| compound | space group | functional | remark | result | experiment |
|---|---|---|---|---|---|
| K$_3$PdH$_3$ | P4$_2$/mnm | r²SCAN | - | CBM effective mass 0.71 m0 | - |
| Gd$_4$Po$_3$S$_4$ | C2/m | r²SCAN+rVV10 | - | magnitude of the Gd spin magnetic moment with spin-orbit coupling 6.94 μB | - |
| Cu$_6$Au$_3$Ga | P2$_1$/m | r²SCAN | - | mean net atomic charge of Cu from Bader analysis 0.17 e; mean net atomic charge of Au from Bader analysis -0.40 e; mean net atomic charge of Ga from Bader analysis 0.20 e | - |
| U$_2$Co$_3$Si | P6$_3$/mmc | r²SCAN | - | largest magnetic moment from the spin density integrated over an atomic sphere 0.90 μB; min E(other magnetic orders) − min E(altermagnetic orders) -15 meV per magnetic atom | - |
| Sr$_3$In$_3$Al$_2$ | C2/m | r²SCAN | - | mean atomic volume 31 Å³/atom | - |
| Ba$_3$Au$_4$Zn$_2$In$_2$ | P$\bar{3}$m1 | r²SCAN | - | ΔH$_f$ -0.6 eV atom⁻¹ | - |
| Y$_5$Bi$_4$P | I4/m | r²SCAN+rVV10 | - | reflectance dip wavelength 430 nm; R at the reflectance dip 39 % | - |
| TaMoO$_5$ | C2/c | r²SCAN+U | - | J$_s$ 0.14 T | - |
| Li$_5$Ni$_4$AlO$_{10}$ | P1 | r²SCAN+U | - | CBM effective mass 3.80 m0 | - |
| Tm$_{15}$S$_{22}$ | C2/m | r²SCAN | - | density of states at the Fermi energy 0.062 per eV per atom | - |
| WFe$_5$ | P4/mmm | r²SCAN | - | Drude plasma frequency 4.69 eV; Fermi velocity v$_F$ (rms) 3.87 ×10⁵ m/s; ρ·λ 9.94 ×10⁻¹⁶ Ω m²; minimum plasma frequency 4.68 eV; maximum Drude plasma frequency 4.72 eV; product of resistivity and electron mean free path along the most favourable axis 9.43 ×10⁻¹⁶ Ω m² | - |
| SrLaPd$_2$ | P2$_1$/m | r²SCAN | - | reflectance dip wavelength 470 nm; R at the reflectance dip 41 % | - |
| Ta3GeC2 | P63/mmc | r²SCAN | - | real permittivity ε′ at 633 nm -5.5; imaginary part of the dielectric constant at a wavelength of 633 nm 23 | - |
| HfZr3Ge2C2 | P3m1 | r²SCAN | - | V$_{zz}$(Hf) 3.21 ×10²¹ V/m²; asymmetry parameter of the electric field gradient at Hf 0.00; unsigned quadrupole coupling constant (QCC) of Hf 262 MHz; Hf NQR frequency ν$_{NQR}$ (highest line) 56.1 MHz | - |
| Li$_2$Co$_3$F$_8$ | C2/m | HSE | - | largest sphere-integrated Co moment magnitude 2.64 μB | - |
| K$_3$YSb$_2$Te$_6$ | C2/m | r²SCAN+rVV10 | - | nearest-neighbour Sb–Te distance 3.09 Å; nearest-neighbour Y–Te distance 3.10 Å; nearest-neighbour K–Te distance 3.48 Å | - |
| SmCuSi | P63/mmc | r²SCAN | - | bulk modulus K 98 GPa | - |
| Mg$_2$ZrIr | F$\bar{4}$3m | r²SCAN | - | imaginary dielectric function ε$_2$ (interband only) at 3 eV 16; imaginary dielectric function ε$_2$ (interband only) at 5 eV 9.5 | - |
| MnGeO | P1 | r²SCAN | - | resistivity–mean free path product along the worst axis 259 ×10⁻¹⁶ Ω m² | - |
| C$_4$H$_2$N$_3$S$_2$ | P$\bar{1}$ | r²SCAN+rVV10 | - | mean atomic volume 12 Å³/atom | volume 12.43 Å³/atom (95 K, diffraction) |
| In$_2$GeF$_6$ | P$\bar{3}$m1 | r²SCAN | - | mass density 4.84 g/cc | - |
| Ba2AgAu4Si3 | P-4m2 | r²SCAN | metallic, and in good metals electrons carry most of the heat | ratio of bulk modulus to shear modulus 3.32; longitudinal wave velocity 3.53 km/s; v$_t$ 1.63 km/s; average sound speed v$_{avg}$ 1.84 km/s; Debye temperature θ$_D$ 196 K; minimum lattice thermal conductivity κ$_{min}$ 0.48 W/mK | - |
| NaScCrCl6 | C2/c | r²SCAN+U+rVV10 | - | unsigned quadrupole coupling constant (QCC) of Sc 8.59 MHz; Sc NQR frequency ν$_{NQR}$ (highest line) 1.84 MHz; V$_{zz}$(Cr) -8.18 ×10²¹ V/m²; asymmetry parameter of the electric field gradient at Cr 0.04; unsigned quadrupole coupling constant (QCC) of Cr 29.7 MHz; Cr NQR frequency ν$_{NQR}$ (highest line) 14.8 MHz | - |
| C26H46Si2 | P-1 | r²SCAN+rVV10 | - | 3p-projected electron count per Si site in the occupied bands 1.9; occupied Si 3p band center relative to the valence band maximum -4.23 eV; 2p-projected electron count per C site in the occupied bands 3.3; occupied C 2p band center relative to the valence band maximum -3.69 eV; 1s-projected electron count per H site in the occupied bands 0.7; occupied H 1s band center relative to the valence band maximum -4.56 eV | - |